Calculations on a (012)-oriented surface of monoclinic CuMg2O3 (No. 14) with r2SCAN+U+rVV10 yield an E_vac − E_VBM of 4.73 eV.
With r2SCAN+rVV10, we obtain for a (100)-oriented surface of cubic Hf3SiO8 (No. 215) an E_surf of 1.91 J/m2.
Calculations on rhombohedral MoB6O12 (No. 148) with r2SCAN+rVV10 yield a mean atomic volume of 12.5 Å³ per atom.
Calculations on orthorhombic CaMg15O16 (No. 47) with DFT-HSE06 yield a theoretical density of 3.58 g/cm3 and a decomposition energy (negative if stable) of 29 meV per atom.
With DFT-r2SCAN, we obtain for tetragonal FeRh2Pd (No. 123) an E_form of -0.08 eV per atom.
Calculations on monoclinic CuVO3 (No. 12) with r2SCAN+U yield a net spin moment of 0.00 μB/atom.
Calculations on a (101)-oriented surface of tetragonal TlTe2 (No. 140) with DFT-r2SCAN yield a work function of 4.64 eV.
With DFT-HSE06, we obtain for rhombohedral CeIn7(BO3)8 (No. 148) a calculated E_gap with SO coupling of 2.43 eV.
With DFT-r2SCAN, we obtain for trigonal Zn3ScN3 (No. 164) a theoretical density of 5.82 g/cm3, a decomposition energy (negative if stable) of 55 meV per atom, a crystal binding energy relative to isolated atoms of 3.85 eV per atom and a density of states at the Fermi level of 0.16 per eV per atom.
With DFT-r2SCAN, we obtain for Y(BF4)3 (P3121) a mean atomic volume of 16.9 Å³ per atom.
With r2SCAN+rVV10, we obtain for orthorhombic NaOH·H2O (No. 61) a shear modulus of 14 GPa and an E of 37 GPa.
Calculations on orthorhombic AcSnGe (No. 74) with DFT-r2SCAN yield an E_form of -0.65 eV per atom.
With DFT-HSE06, we obtain for cristobalite-type BPO4 (No. 82) an E_form of -2.42 eV per atom.
Calculations on ZnGaPS (Pmn21) with DFT-r2SCAN yield a mean atomic volume of 20.0 Å³ per atom.
With DFT-r2SCAN, we obtain for Mo3PtN (Pm-3m) a bulk modulus B of 302 GPa.
Calculations on cubic La3Bi5O12 (No. 217) with DFT-r2SCAN yield a calculated energy gap of 3.29 eV.
With DFT-r2SCAN, we obtain for rock-salt SrO (Fm-3m) a theoretical density of 5.01 g/cm3, a decomposition energy (negative if stable) of -830 meV per atom and a crystal binding energy relative to isolated atoms of 5.29 eV per atom. Experimentally, it has a density of 5.05 g/cm³ (cubic) and a cohesive energy of 5.18 eV per atom (with the zero-point motion left in, extrapolated to 0 K, from enthalpies of formation and atomisation).
With DFT-r2SCAN, we obtain for tetragonal Ta4Pb (No. 129) a net spin moment of 0.00 μB/atom.
With DFT-r2SCAN, we obtain for KSc2Ti2B6O2 (P-3m1) an E_form of -1.56 eV per atom.
With DFT-r2SCAN, we obtain for v(O)^{0} in cubic Bi4Ti3O12 (No. 220) (under oxygen-rich conditions) an E_f of 4.63 eV.
With DFT-r2SCAN, we obtain for a (221)-oriented surface of tetragonal ZrIrPt2 (No. 123) a work function of 4.66 eV.
With derived from HSE06, and from the study of self-trapping (r2SCAN, with the carrier's self-interaction removed), with any spin-orbit correction, we obtain for orthorhombic Y2TeO6 (No. 19) a calculated bandgap with any SOC correction, minus the depth of the electron polaron level of 2.97 eV.
Calculations on a (210)-oriented surface of orthorhombic Hf2Sn (No. 62) with DFT-r2SCAN yield an E_surf of 1.52 J/m2.
With r2SCAN+rVV10, we obtain for rhombohedral GeS2 (No. 166) a shear modulus of 12 GPa and an E of 31 GPa. Measurements on GeS2 (amorphous) find a shear modulus of 8.9 GPa and a Young's modulus of 20 GPa.